Simulation summary

Calculations on LaY3S6 [P21/m] with r2SCAN's bands fitted to HSE06's (with spin-orbit coupling) yield a band gap of the bands used, in HSE06 with spin-orbit coupling of 1.84 eV.

Calculations on TiIr3Al2 [P4/mmm] with r2SCAN, for the best-conducting or the mean polarisation (remark: above a zero of ε1 at 1.20 eV that is too damped to count) yield an energy of the lowest plasmon for the best-conducting or the mean polarisation of 7.57 eV.

Calculations on the (001) surface of TaW5 [Cmmm] with r2SCAN meta-GGA yield a surface energy of 3.43 J/m².

Calculations on Hf4ZnN2 [Cmcm] with r2SCAN meta-GGA yield a phonon-limited resistivity at 300 K along the best direction in r2SCAN of 18.12 μΩ cm.

With r2SCAN meta-GGA, we obtain for TiSi2O6 [C2/c] a lattice thermal conductivity along a at 300 K by the Boltzmann equation in r2SCAN of 8.96 W/(m K), a lattice thermal conductivity along b at 300 K by the Boltzmann equation in r2SCAN of 8.50 W/(m K), a lattice thermal conductivity along c at 300 K by the Boltzmann equation in r2SCAN of 13.63 W/(m K), a free path beyond which half of the heat is carried at 300 K by the Boltzmann equation in r2SCAN of 30.3 nm, a mean lattice thermal conductivity with one isotope of each element at 300 K by the Boltzmann equation in r2SCAN of 10.40 W/(m K) and a share of the heat-carrying phonons' scattering that is by four-phonon collisions at 300 K by the Boltzmann equation in r2SCAN of 12.1 %.

Calculations on CdGaSbTe [R3m] (temperature: 300) with Boltzmann equation in the hybrid HSE06 yield a mean lattice thermal conductivity at 300 K by the Boltzmann equation in HSE06 of 8.07 W/(m K), a lattice thermal conductivity in its worst direction at 300 K by the Boltzmann equation in HSE06 of 6.92 W/(m K), a ratio of the best direction's lattice thermal conductivity to the worst's at 300 K by the Boltzmann equation in HSE06 of 1.25 and a mean width of the phonons, as a share of their frequency, at 300 K by the Boltzmann equation in HSE06 of 0.98 %.

With r2SCAN meta-GGA, we obtain for CeGeO4 [I41/amd] a volume of 13.6 Å³ per atom.

With r2SCAN meta-GGA, we obtain for NbPS [Immm] a volume of 16.4 Å³ per atom. When it is measured, the volume is 16.08 Å³/atom (diffraction).

Calculations on SbSiTe3 [R-3] with an independent-particle absorption spectrum (r2SCAN, shifted to HSE06's gap) yield a limiting solar efficiency of a film 50 nm thick of 18.2 % and a theoretical height of the onset of absorption above the band gap of 0.34 eV.

Calculations on BiScTeO6 [P-31c] with r2SCAN meta-GGA yield a magnetic moment of 0.00 μB per atom.

Calculations on the (0001) surface of BaGa2As2O7 [R32] with r2SCAN meta-GGA yield an ionization energy of 4.50 eV.

With HSE06 hybrid DFT, we obtain for Ba3Zr2S7 [I4/mmm] a theoretical least direct gap of 1.61 eV and a theoretical band gap with spin-orbit coupling of 1.27 eV. In the lab, Ba3Zr2S7 (P42/mnm) shows a band gap of 1.28 eV (single crystal, 295 K, photoluminescence peak).

With HSE06 hybrid DFT, we obtain for HgZn2Se3 [Cc] a lattice thermal conductivity along a at 300 K by the Boltzmann equation in HSE06 of 2.44 W/(m K), a lattice thermal conductivity along b at 300 K by the Boltzmann equation in HSE06 of 1.95 W/(m K), a lattice thermal conductivity along c at 300 K by the Boltzmann equation in HSE06 of 2.48 W/(m K), a free path beyond which half of the heat is carried at 300 K by the Boltzmann equation in HSE06 of 132.1 nm, a mean lattice thermal conductivity with one isotope of each element at 300 K by the Boltzmann equation in HSE06 of 2.31 W/(m K) and a share of the heat-carrying phonons' scattering that is by four-phonon collisions at 300 K by the Boltzmann equation in HSE06 of 18.6 %.

Calculations on NiAu2GeO4 [P2/c] with r2SCAN+U yield a volume of 11.9 Å³ per atom.

Calculations on Zn2GeTe4 [I-42m] with DD-r2SCANH with spin-orbit coupling yield an excess of the least direct gap over the band gap by DD-r2SCANH of 0.46 eV.

Calculations on half-Heusler ZrPdSn with r2SCAN+rVV10 yield a shear modulus of 63 GPa and a Young's modulus of 164 GPa.